At the PBE level, the (100) facet of Hf1 N3 Zr2 (space group C2/m, no. 12) (6.9 Å thick film) shows a WF of 2.3 eV.
According to PBEsol, ordered Hf0.5Zr0.5GeS4 (space group P422, no. 89) has a lattice parameter a of 6.327 Å and a unit cell dimension c of 5.594 Å.
At the PBE level, a neutral Si vacancy (site 3 of 5) in GeSi5N8 (space group Pm) (28-atom cell, from the pure elements) shows a defect formation energy of 11.1 eV.
At the MACE-MPA-0 (machine-learned potential) level, Br1 Cu2 Se1 (space group R3m, no. 160) shows an E_f of -0.3 eV/atom.
At the MEAM (force field) level, Co1 Fe2 Mn1 (space group Imm2, no. 44) shows a K0 of 180 GPa.
According to r²SCAN, SmScIr4 (space group F-43m) has a highest spin moment of any atom of 5.289 Bohr magnetons.
At the vdW-DF-C09 level, an atomically thin sheet of Hf1 Te2 (space group P63mc, no. 186) (thickness 1 layer) shows an average DOS within approximately ±0.2 eV of the Fermi level of 0.278 states/eV per atom.
At the PBEsol level, SmOCl (space group P4/nmm) shows an atomic volume of 17 A^3/atom. When SmOCl (P4/nmm) is measured, the volume is 17.76 Å³/atom (diffraction).
According to LDA, a substitutional iodine impurity at the selenium site (site 2 of 2) in Pt3 S6 Se2 Sn1 (space group P3m1, no. 156) (substitution level 1/6) (remark: doubtful: it includes the strain energy of another functional's geometry) has an energy of substitution of 0.4 eV.
At the HSEsol level, the (11-20) facet of ordered AlP0.8As0.2 (space group R3m, no. 160) (7.9 Å thick film) shows a theoretical band gap Eg of 2.0 eV.
At the vdW-DF2 level, a thin (0001)-oriented layer of Ni (approximately 10 Å thick) shows a total magnetic moment per atom of 0.6 Bohr magnetons per atom.
According to rev-vdW-DF2, the (100) facet of C54 TiGe2 (space group Fddd, no. 70) (3.7 Å thick film) has an average DOS within approximately ±0.2 eV of the Fermi level of 0.689 states/eV per atom.
At the PBE level, the (101) facet of H4 Li2 Pd1 (space group I4/mmm, no. 139) (7.4 Å thick film) shows a slab thickness between the outermost nuclei of 5.501 Å and a minimum interatomic distance of 1.643 Å.
According to PBEsol, the (110) facet of Rb2 Se3 (space group Cmc21, no. 36) (12.5 Å thick film) has an E_vac − E_CBM of 3.0 eV.
According to MACE-MPA-0 (machine-learned potential), Ge3 S1 Se1 Te1 (space group P3m1, no. 156) has a stiffness matrix element C44 of 11.84 GPa, a Poisson's ratio (Hill) of 0.329, a speed of sound (longitudinal, polycrystalline) of 2.942 km/s, a polycrystalline shear wave velocity of 1.485 km/s and a θD^el of 171.4 K.
At the BLYP level, the (010) surface of NiCuAl2 (space group Cm) (4.4 Å film) shows a WF of 3.8 eV.
According to r²SCAN, ScAlSi2O7 (space group C2) (remark: doubtful) has an electron band mass of 2.16 mₑ.
According to PET-OMat-S (machine-learned potential), an atomically thin sheet of Bi3 Se4 (space group R-3m, no. 166) (thickness 1 layer) (remark: doubtful: it includes the strain energy of another functional's geometry) has an E_f of -0.3 eV/atom.
At the PBEsol level, a substitutional silver impurity at the nickel site (next to 4 Ni and 8 Zn) in Cu1 Ni3 Zn4 (space group I4/mmm, no. 139) (+1.6% equibiaxial strain parallel to (001), Ag doping level 16.7%) shows a lattice parameter a of 5.351 Å, a mean dopant-site bond length (CN = 12) of 2.634 Å and a relative change in volume per atom of 3.240 %.
According to RPBE, a thin (110)-oriented layer of C1 Nb1 (approximately 13 Å thick) has an average DOS within approximately ±0.2 eV of the Fermi level of 0.442 states/eV per atom.
According to PBEsol, La4Zr2SiO12 (space group R-3) (remark: doubtful) has an orientationally averaged effective hole mass (harmonic average) of 1.194 mₑ.
At the PBE level, Se substituting for As (site 2 of 2) in Ga5As4Bi (space group Cm) (1 in 12) (remark: doubtful: it includes the strain energy of another functional's geometry) shows an energy of substitution of 0.1 eV.
According to PBE, the (010) surface of Ta3Nb2C5 (space group Immm) (8.9 Å film) has a WF of 3.7 eV.
At the LAK level, the (010) facet of Nb1 O5 V1 (space group Cm, no. 8) (9.3 Å thick film) shows an ionisation energy of 7.0 eV.
At the PBEsol level, the neutral gallium vacancy (3-fold site) in C1 Ga2 S1 (space group R3m, no. 160) (supercell of 28 atoms) (remark: doubtful) shows a M_tot per cell of 3 Bohr magnetons.
According to PBE, C2 Si1 Zr1 (space group P63mc, no. 186) has a theoretical smallest direct gap of 0.901 eV.
At the LDA level, the (100) surface of RuNiGe2 (space group Pmn21) (6.3 Å film) shows a theoretical band gap Eg of 0.0 eV.
According to PBE+D3, the (010) facet of ordered Mg0.5Cd0.25Zn0.25O (space group Amm2, no. 38) (16.0 Å thick film) (remark: doubtful: it includes the strain energy of another functional's geometry) has a surface energy σ of 1.1 J/m2.
At the PBE level, ordered InP0.2As0.8 (space group I-4m2, no. 119) shows an atomic volume of 29 A^3/atom.
According to PBEsol, the (101) facet of As2 Ba1 Co2 (space group I4/mmm, no. 139) (7.3 Å thick film) has an average DOS within approximately ±0.2 eV of the Fermi level of 0.585 states/eV per atom.
According to PBE, InGaS3 (space group R32) has a theoretical smallest direct gap of 0.684 eV. When InGaS3 (P61) is measured, the band gap is 2.73 eV (imaging spectroscopic ellipsometry).
According to PBE, the neutral boron vacancy in Al1 B1 N2 (space group R3m, no. 160) (supercell of 28 atoms) has a M_tot per cell of 3 Bohr magnetons and a highest spin moment of any atom of 0.349 Bohr magnetons.